1. wurtzite magnesium monoxide (P6₃mc, #186), +1.5% biaxial strain in the (0001) plane: rigid-ion Morse (force field) volume 11.9 A^3/atom; vs expt.: unstrained MgO (Fm-3m): volume = 9.34 Å³/atom (diffraction)
2. chalcopyrite beryllium silicon nitride (I4̄2d, #122), +2.4% uniaxial strain along [001]: GGA-PBE unit cell dimension a 4.046 angstrom, lattice parameter c 8.363 angstrom, ρ 3.158 g/cm^3, nearest-neighbor distance averaged over all atoms 1.766 angstrom, minimum first-shell coordination distance d_min of Be 1.783 angstrom, longest Be–X distance (X = first-shell neighbor) 1.783 angstrom; vs expt.: unstrained BeSiN2 (wurtzite, P63mc): density = 3.24 g/cm³ (calculated from lattice parameters, X-ray)
3. ordered Hf₀.₅Zr₀.₅O₂ (Cmmm, #65), -3% biaxial strain in the (001) plane, other dimensions held: PBE0@PBE calculated direct band gap 6.657 eV
4. ordered GaAs₀.₂₅Sb₀.₇₅ (Pmm2, #25): MACE-MPA-0 (machine-learned potential) volume 28.3 A^3/atom
5. Fe (elemental iron) (I4/mmm, #139): GGA-PBE magnetic moment per atom 0.00 μB/atom; vs expt.: Fe (bct, I4/mmm): saturation moment per atom = 2.2 μB (40 K, 0.8 nm film on MgO(001), Au capped, polarised neutron reflection)
6. NaAlSi (P4/nmm, #129), +1.5% biaxial strain in the (001) plane: PET-OMat-S (machine-learned potential) (remark: without LO-TO splitting) ω_max(Γ) 368 1/cm
7. SrO (strontium monoxide) (P6₃/mmc, #194): rigid-ion Morse (force field) volume 17.2 A^3/atom; vs expt.: SrO (Fm-3m): volume = 17.01 Å³/atom (diffraction)
8. S (elemental sulfur) (Pm3̄m, #221), +1.5% uniaxial strain along [111], other dimensions held: vdW-DF-C09 (remark: doubtful: the k-mesh, or the interpolation on it, may be too coarse) ΔE vs. the undeformed cell 0.940 meV atom⁻¹, uniaxial stress (tension positive) 1.420 GPa
9. Mg₂PbSbBr₃ (P4/mmm, #123): GGA-PBE enthalpy of formation -0.90 eV atom⁻¹
10. Sb₂Te₃ (diantimony tritelluride), 2D sheet, +1% biaxial strain in its plane: LDA (remark: without LO-TO splitting) ω_max(Γ) 176 1/cm
11. ordered HgSe₀.₅Te₀.₅ (P4̄m2, #115), -1.5% uniaxial strain along [001]: Stillinger-Weber (force field) ΔE vs. the undeformed cell 0.718 meV atom⁻¹, uniaxial stress (tension positive) -0.492 GPa
12. L12 PtNi3 (Pm-3m): LDA magnetic moment per atom 0.51 μB/atom; vs expt.: saturation moment per atom = 0.415 μB (Cu3Au type, 0 K, ordered state)
13. RbNaCuBr₄ (I4̄m2, #119): PET-OMat-S (machine-learned potential) C44 3.60 GPa, Poisson's ratio νH in the Hill approximation 0.299, polycrystalline longitudinal sound velocity 2.414 km s⁻¹, polycrystalline transverse sound velocity 1.293 km s⁻¹, θD from elastic constants 127.7 K
14. ordered Mg₀.₅Zn₀.₅O (R3m, #160): HSE06@PBE calculated E_gap 3.34 eV; vs expt.: Mg0.5Zn0.5O (alloy, P63mc): band gap = 4.5 eV (film)
15. BeLa₂Sb₂Te (P6̄m2, #187), at 6 GPa: r²SCAN average electron effective mass 0.47 m_e
16. CuAu-ordered InGaSb2 (P-4m2): GGA-PBEsol unit cell dimension a 4.462 angstrom, lattice parameter c 6.340 angstrom, ρ 5.632 g/cm^3, nearest-neighbor distance averaged over all atoms 2.707 angstrom